Simulation summary

r2SCAN gives Mg₃SbBi (No. 156) a calculated smallest direct gap of 1.049 eV.
MACE-MPA-0 (machine-learned potential) gives Au9Ag2NiIn3 (P3m1) an energy of formation of -0.02 eV/atom.
PBE+U gives TlPbCrF6 (P-31c) a calculated gap between filled and empty bands at the mesh's k-points, which can be wider than the band gap (0 if under 0.1 eV) of 3.05 eV.
LDA predicts that NaMgSb (No. 129) has a volume of 26.0 Å³/atom. Experiment gives it a volume of 27.57 Å³/atom (diffraction).